First-principles data

crystal & symmetry & case & functional & remark & result & observed \\
\hline
Al5Ni3 & P4/mmm & (001) in-plane biaxial strain of +1% & PBEsol & - & strain along the (001) plane normal -1.553 % & - \\
titanium(II) sulfide (TiS) & R-3m & - & MACE-MPA-0 (machine-learned potential) & doubtful: it relaxed to a cell whose proportions differ from the given one's by over 8% & volume 15 Å³/atom & volume = 14.86 Å³/atom (diffraction) \\
Al4Cu2Ni3Pt & P3m1 & - & PET-OMat-S (machine-learned potential) & - & bulk modulus 138 GPa & - \\
SnSi7 & P-4m2 & with the lattice vectors of GeSi7 & GFN1-xTB (tight binding) & - & modulus of rigidity (Hill average) 36.30 GPa; Young's modulus (Voigt–Reuss–Hill average) 97.12 GPa; C11 158.2 GPa; C12 58.08 GPa; C13 82.17 GPa; C33 137.5 GPa & - \\
KNN (KNaNb2O6) & R3m & applied [0001]–[1-100] shear of +1.2% & PBE & - & average nearest-neighbour interatomic distance 2.031 Å; shortest Na nearest-neighbour distance 2.543 Å; maximum first-shell Na–neighbour separation r_max 2.570 Å & - \\
HgSr2B2O6 & R-3m & - & r2SCAN & - & volume 13 Å³/atom & - \\
Ba2Ge & Pnma & uniaxial strain ε = +2% along [100] & SevenNet-l3i5+D3(BJ) (machine-learned potential) & - & volume 39 Å³/atom & unstrained Ba2Ge (Pnma): volume = 38.42 Å³/atom (diffraction) \\
SnSi2C3 & Cm & - & rSCAN & - & near-Fermi-level density of states (DOS, window half-width ≈ 0.4 eV) 0.217 states/eV per atom & - \\
NiSi & F-43m & - & PET-OMat-S (machine-learned potential) & - & energy per atom referenced to the P213 structure 638.2 meV/atom & - \\
Ga3InAs2Sb2 & Amm2 & (010) in-plane biaxial strain of +4.5% & r2SCAN & - & volume 29 Å³/atom & - \\
V3Er2Li7 & P2/m & - & PBE & - & volume 20 Å³/atom & - \\
ZnLiPTe4 & I-4 & - & PET-MAD-S 1.6 (machine-learned potential) & - & volume 31 Å³/atom & - \\
Zn2HgPAs & P4mm & - & PBE+D3(BJ) & - & near-Fermi-level density of states (DOS, window half-width ≈ 0.2 eV) 0.325 states/eV per atom & - \\
AlScYN3 & C2/m & - & r2SCAN & - & formation enthalpy -1.7 eV/atom & - \\
VMnTb2O6 & P21/c & - & PBE+U & - & formation enthalpy -3.2 eV/atom & - \\
β-ZnNi & Pm-3m & - & LDA+SOC & - & near-Fermi-level density of states (DOS, window half-width ≈ 0.2 eV) 0.570 states/eV per atom; average electron speed at the Fermi level 4.605 10⁵ m/s & - \\
ZrHfC2 & P4/mmm & uniaxial strain ε = -2.4% along [001] & PBEsol & - & theoretical Eg 0.0 eV & - \\
Lu2NiSi4O12 & C2/m & - & PBE+U & - & lattice parameter a 6.891 Å; unit cell dimension b 14.41 Å; lattice constant c 4.783 Å; angle between the a and c axes of the conventional cell 101.5 deg & - \\
BePbS2 & P-6m2 & - & rVV10 & - & volume 25 Å³/atom & - \\
orthorhombic zinc germanium nitride & Pna21 & - & PBE & - & volume 12 Å³/atom & volume = 11.40 Å³/atom (diffraction) \\
MoSSe & P63mc & - & LDA & without LO-TO splitting & ω_max(Γ) 447 cm-1 & MoSSe (P3m1): highest zone-centre phonon = 442 cm⁻¹ (film, 1 layer, 10 K, Raman) \\
Sn2SeTe & R-3m & - & PBEsol & - & modulus of rigidity (Hill average) 31.07 GPa; Young's modulus (Voigt–Reuss–Hill average) 77.51 GPa; C11 91.66 GPa; C12 24.13 GPa; C13 39.05 GPa; C33 72.58 GPa & - \\
BiSbSe3 & - & nanosheet & PBEsol & - & ionization potential (IP) 5.7 eV & - \\
SnCsClI2 & Pmmm & -1.5% [010] uniaxial strain, lateral dimensions fixed & PBE & - & theoretical direct band gap 1.725 eV & - \\